DFT results

r2SCAN+D3(BJ) gives orthorhombic Pd4Al3 in Immm a volume of 14.4 Å³/atom. DFT (PBEsol) gives trigonal B6SbP5 in P31m (remark: doubtful) a static dielectric constant of 10.2. GW (G₀W₀@HSE06) predicts that monoclinic ordered Cd0.25Hg0.25Zn0.5S in Cm (-1.5% uniaxial strain along [010]) has a theoretical smallest direct gap of 2.298 eV. When AlN (P63mc) is measured, the longitudinal speed of sound is 10.92 km/s (single crystal, average of measured single-crystal elastic constants), the transverse speed of sound is 6.4 km/s (from the single-crystal elastic constants) and the Debye temperature is 950 K. DFT-LDA predicts that rock-salt aluminum nitride has a longitudinal speed of sound in a polycrystal of 11.94 km/s, a transverse speed of sound in a polycrystal of 7.583 km/s and an elastic Debye temperature of 1236 K. HISS predicts that rhombohedral Cd3Hg2Zn2Te7 in R3m has a theoretical smallest direct gap of 1.181 eV. SevenNet-0 (machine-learned potential) predicts that orthorhombic BaSrPb2Sb2O in Imm2 has a highest zone-centre vibration of the computed cell of 257.8 cm⁻¹. SevenNet-l3i5 (machine-learned potential) predicts that trigonal palladium ditelluride in P-3m1 (+2% uniaxial strain along [11-20], other dimensions held) has an energy relative to the unstrained cell of 2.502 meV/atom and a uniaxial stress, positive in tension of 1.536 GPa. HISS+SOC predicts that CsLiHgTe2 in Cmme has a theoretical band gap of 2.59 eV. hybrid DFT (HSE06) gives orthorhombic TiNbPtAl3 in Amm2 a volume of 15.5 Å³/atom. hybrid DFT (HSE06) gives tetragonal ordered In0.5Al0.5P0.75As0.25 in P-4m2 (+3% uniaxial strain along [110]) (remark: without LO-TO splitting) a highest zone-center phonon of 417 cm-1. DFT (PBEsol) gives Rb2Li2TeSe in Imma (+2% uniaxial strain along [001]) a volume of 29.0 Å³/atom. HSE06+D3(BJ) predicts that monoclinic PdNb2S4Se2 in C2/m has a volume of 18.7 Å³/atom. hybrid DFT (HSE06) gives Ba4AsSbBr2 in P2/m a volume of 41.0 Å³/atom. DFT (PBEsol) gives orthorhombic TaMoRhPt in Pmmm a bulk modulus of 285 GPa. PBEsol+DMFT predicts that orthorhombic Sr4BiMoH4 in Cmmm has a largest lasting moment of a d shell in the paramagnet of 4.419 μB and a largest instantaneous moment of a d shell of 4.477 μB. r2SCAN+D4 gives rhombohedral Be2Cd3S3Se2 in R3m a hole mass (harmonic mean over directions) of 0.437 m_e.